Crystal; Symmetry; Case; Method; Remark; Result; measured
YRhC2; Amm2; -1% uniaxial strain along [010]; PET-MAD-S 1.6 (machine-learned potential); without LO-TO splitting; top optical phonon 1434 cm-1; -
beta-Cu2HgI4; -; -; SevenNet-l3i5 (machine-learned potential); -; energy of formation -0.34 eV/atom; -
SrCd2PbTeSe3; Pm; -; DFT (PBEsol); doubtful; hole mass (harmonic mean over directions) 0.463 m_e; -
RbIrSe2; R-3m; -; DFT (PBEsol); -; theoretical smallest direct gap 1.063 eV; -
ZnTe; P6422; +2.25% uniaxial strain along [0001]; DFT (r2SCAN); -; "energy relative to the unstrained cell 2.997 meV/atom; uniaxial stress, positive in tension 1.669 GPa"; -
β-HfNBr; -; -; HSE06+D3(BJ); -; highest zone-centre vibration of the computed cell 734.5 cm⁻¹; -
BaSr5Si2O10; Fmm2; -; DFT (r2SCAN); -; theoretical band gap 4.32 eV; -
Ru2Ni; P-3m1; +2.4% biaxial strain in the (0001) plane, other dimensions held; HISS; -; "density of states within about 0.2 eV of the Fermi level 0.913 states/eV per atom; mean Fermi velocity 5.238 10⁵ m/s"; -
PtMn; Pm-3m; -; PBEsol+DMFT; not the ground state; "largest lasting moment of a d shell in the paramagnet 3.982 μB; largest instantaneous moment of a d shell 4.075 μB"; -
Hf3VN; Pm-3m; on the lattice of Hf3TiN; DFT (r2SCAN); -; "mean distance to the nearest neighbour 2.404 Å; mean distance from the V site to its 12 nearest neighbours 3.140 Å"; -
ScAsO3; R3m; -; DFT (LDA); -; "lowest optical phonon at the zone centre (negative if imaginary) 163.5 cm⁻¹; mean electronic relative permittivity 4.150; long-wavelength refractive index (mean over directions) 2.037; birefringence (extraordinary less ordinary index) -0.139"; -
Sb2Te3; C2/m; -; DFT (LDA); -; volume 30.9 Å³/atom; Sb2Te3 (R-3m): volume = 31.24 Å³/atom (diffraction)
RbSrCO3F; P-6m2; -; HSE06+BSE; -; "binding energy of the lowest direct exciton 2.054 eV; refractive index at 589 nm with excitons 1.629"; -
Mg2Cd2HgTe5; R3m; -2.4% biaxial strain in the (0001) plane; AM05; -; volume 33.8 Å³/atom; -
Sc2CdO4; R3m; -; r²SCAN+D3(BJ)-ATM; without LO-TO splitting; top optical phonon 624 cm-1; -
3R-NbS2; -; -1% biaxial strain in the (0001) plane; optB88-vdW; -; lowest optical phonon at the zone centre (negative if imaginary) 211.0 cm⁻¹; -
TiAlO3; R-3; +1% biaxial strain in the (0001) plane, other dimensions held; DFT (PBEsol); without LO-TO splitting; top optical phonon 694 cm-1; -
SrAu4In; F-43m; -; HISS+SOC; -; theoretical band gap 0.00 eV; -
Ba2HgTe2F2; P-4m2; -; DFT (PBEsol); -; energy of formation -2.24 eV/atom; -
Ca2NiPtN; P4/mmm; -; DFT (r2SCAN); -; lowest optical phonon at the zone centre (negative if imaginary) 50.14 cm⁻¹; -
CoB; Pnma; +3% biaxial strain in the (010) plane, other dimensions held; r²SCAN+rVV10; -; "density of states within about 0.2 eV of the Fermi level 0.269 states/eV per atom; energy relative to the unstrained cell 29.27 meV/atom; mean in-plane stress, positive in tension 19.21 GPa"; -
NbRuMo2; P4/mmm; -; DFT (r2SCAN); -; "density 10.21 g/cm³; mean distance to the nearest neighbour 2.731 Å; lattice constant a 4.474 Å; lattice constant c 3.135 Å; mean distance from the Ru site to its 8 nearest neighbours 2.731 Å"; -
Ta2Zr5; I4/mmm; -; DFT (PBEsol); -; energy of formation 0.06 eV/atom; -
CoO; Cmc21; -; DFT (PBEsol); -; net moment 0.00 μB/atom; -
SrPd2P4; I4/mmm; -; hybrid DFT (HSE06); -; theoretical band gap 0.00 eV; -
CaCdSi2N4; I-4; -; DFT (r2SCAN); -; hole mass (harmonic mean over directions) 1.249 m_e; -
InAl3Sb2P2; P3m1; +0.5% uniaxial strain along [1-100]; PET-MAD-S 1.6 (machine-learned potential); -; lowest optical phonon at the zone centre (negative if imaginary) 42.80 cm⁻¹; -
Cs4KCuO2Te; P4/mmm; -; MACE-MPA-0+D3(BJ) (machine-learned potential); -; volume 35.4 Å³/atom; -
Sr2BaIn; P4mm; -; r²SCAN+SOC; -; volume 47.3 Å³/atom; -
Sc2ZrAgCu2Al3; Amm2; -; DFT (r2SCAN); -; theoretical band gap 0.00 eV; -
SrRuRhAs2; I-4m2; -; hybrid DFT (HSE06); -; volume 19.8 Å³/atom; -
Sr2Ni2SiGe5; Amm2; -; MACE-MPA-0 (machine-learned potential); -; "shear modulus (Hill average) 38.67 GPa; Young's modulus (Hill average) 98.99 GPa; highest zone-centre vibration of the computed cell 288.4 cm⁻¹; energy of mixing from SrNiSi3 and SrNiGe3 in the I4mm structure 5.435 meV/atom; Poisson's ratio (Hill average) 0.280; longitudinal speed of sound in a polycrystal 4.634 km/s"; -